RbZn2(HPO4)(PO4) (P-1): calculated and measured properties

Volume: experiment: 14.92 Å³/atom (298 K, diffraction) | calculated: r2SCAN 14.84 Å³/atom
Density: experiment: 3.253 g/cm³ (single crystal, 293 K, X-ray density, single-crystal X-ray diffraction) | calculated: r2SCAN 3.25 g/cm³